Measurements on TaAs (I41md) find a highest zone-centre phonon of 261 cm⁻¹ (at room temperature, by polarised Raman scattering, on a single crystal). According to DFT (LDA), TaAs (I41md) (-1.5% biaxial strain in the (001) plane) (remark: without LO-TO splitting) has a highest optical phonon frequency at Γ of 273 1/cm.

According to DFT (PBEsol), SnGeSi2O8 (Imm2) (remark: without LO-TO splitting) has a highest optical phonon frequency at Γ of 882 1/cm.

At the DFT (LDA) level, a nanosheet of titanium disulphide (same cell size and shape as TiSe2) (remark: without LO-TO splitting) shows a highest optical phonon frequency at Γ of 349 1/cm.

At the DFT (PBEsol) level, hafnium germanate (Cmmm) (remark: without LO-TO splitting) shows a highest optical phonon frequency at Γ of 800 1/cm.